Computed values

rhombohedral Bi2Se3 (R-3m)
functional: vdW-DF-cx
cell volume per atom: 28 Å³ per atom
experiment: volume 28.38 Å³/atom (diffraction)